Computed values

PBEsol run on hexagonal magnesium rhenium boride (Mg₂ReB₆) (P6/mmm, no. 191) finished: enthalpy of formation = -0.09 eV per atom
PBEsol run on orthorhombic In₂GaAlSbAs₃ (Pmm2, no. 25), +2% uniaxial strain parallel to [010] (remark: doubtful: the gap is so narrow that the bands may be crossed or inverted) finished: calculated lowest direct band-gap energy E_dir = 0.107 eV
PBE run on monoclinic PtCu₅ intermetallic (P2/m, no. 10), using the PtNi₅ cell parameters finished: average nearest-neighbour interatomic distance = 2.506 Å, ⟨d⟩ from the Cu site to its 12 NNs = 2.556 Å
LDA (VWN) run on rhombohedral ordered In₀.₂Al₀.₈N (R-3m, no. 166) finished: reciprocal of the direction-averaged inverse hole effective mass = 0.656 m_0
PBEsol run on monoclinic magnesium gallium aluminum oxide (Mg₂GaAl₃O₈) (Cm, no. 8), +0.75% uniaxial strain parallel to [010] finished: electron band mass = 0.33 m_0
PBEsol run on cubic lithium barium chloride (LiBaCl₃) (Pm-3m, no. 221) finished: bulk modulus B_0 = 39 GPa
LDA run on 2H-stannic sulfide, shear strain of +1.8% between the [1-100] and [0001] directions finished: E(ε) − E(0) = 0.246 meV per atom, σ_shear = 0.198 GPa
PBE run on monoclinic GeSi₅C₆ (Cm, no. 8) (remark: doubtful: it includes the strain energy of another functional's geometry) finished: enthalpy of formation = -0.12 eV per atom
PBEsol run on cubic TiO₂ (titanium(IV) oxide) (Fd-3m, no. 227), (110) biaxial strain, ε = -2.25% finished: volumetric mass density = 1.855 g/cm^3, average nearest-neighbour interatomic distance = 1.797 Å, minimum distance from O to its nearest neighbors = 1.792 Å, longest O–neighbour distance in the first coordination sphere = 1.806 Å, lattice strain Δd/d_0 of the (110) planes = 3.055 % [lab value: unstrained TiO2 (tetragonal): density 4.25 g/cm³ (theoretical (fully dense))]
MEAM (force field) run on cubic CoCu intermetallic (Fd-3m, no. 227) finished: mean atomic volume = 11.6 Å³/atom
PBE run on HfZrTi2W8 (P3m1), +2.4% biaxial strain in the (0001) plane finished: lattice strain Δd/d_0 of the (0001) planes = -2.067 %
SCAN run on monoclinic hafnium tantalum nitride (HfTaN) (Pm, no. 6) (remark: doubtful: it includes the strain energy of another functional's geometry) finished: enthalpy of formation = -1.17 eV per atom
PET-OMat-S (machine-learned potential) run on hexagonal ScNi₂Se₃F (P-6m2, no. 187) (remark: without LO-TO splitting) finished: highest Γ-point phonon frequency = 349 cm-1
WC run on rhombohedral MgO (magnesium monoxide) (R-3m, no. 166) finished: enthalpy of formation = -2.82 eV per atom [lab value: MgO (Fm-3m): formation enthalpy -602 kJ/mol (298 K)]
PBEsol run on cubic NaSr₂O₆Cl (Fm-3m, no. 225) finished: volumetric mass density = 4.744 g/cm^3, average nearest-neighbour interatomic distance = 1.941 Å, lattice constant a = 7.728 Å, ⟨d⟩ from the Cl site to its 6 NNs = 1.677 Å
PBE run on zinc-blende indium monobismuthide, (110) biaxial strain, ε = -1.6% finished: mean atomic volume = 39.6 Å³/atom [lab value: unstrained InBi (P4/nmm): volume 29.88 Å³/atom (diffraction)]